| Compound | Space group | Case | experiment | Theory | Cell volume per atom [A^3/atom] |
|---|---|---|---|---|---|
| ordered Ge0.5Sn0.25Si0.25O2 | P1 | 1/1 superlattice | - | PBEsol | 15 |
| ordered Ga0.5Al0.5As0.5Sb0.5 | R3m | - | - | PBEsol | 26 |
| B2Ir3Lu | P6/mmm | - | - | SCAN | 13 |
| HgZnSeS | R3m | 1 + 1 superlattice | - | PBEsol+D3 | 24 |
| Cr2RhCo | Fm-3m | - | - | PBEsol | 12 |
| MnFeCo | I4mm | - | - | MEAM (force field) | 12 |
| fcc La | - | - | volume = 37.03 Å³/atom (diffraction) | PBE+D3 | 35 |
| CoLa2MnSi2 | P-4m2 | - | - | SevenNet-l3i5 (machine-learned potential) | 20 |
| ordered W0.5Mo0.5SeS | P3m1 | 4/4 superlattice | - | GFN1-xTB (tight binding) | 18 |
| CaCl4Pb | R-3m | 1/1 superlattice | - | PBEsol | 26 |
| AlGaNP | Pc | 2/2 superlattice | - | PET-MAD-S 1.6 (machine-learned potential) | 15 |
| CNNbTa | Pmm2 | 2/2 superlattice | - | MACE-MPA-0 (machine-learned potential) | 11 |
| ordered WS1.5Se0.5 | P3m1 | - | - | PBE+D3(BJ) | 18 |
| AgYF4 | R-3m | - | - | PBEsol | 14 |
| In2AlGaN4 | Pm | 2 + 2 superlattice | - | PBEsol | 13 |
| BaSrCl4 | P4/mmm | 1 + 1 superlattice | - | PBE | 31 |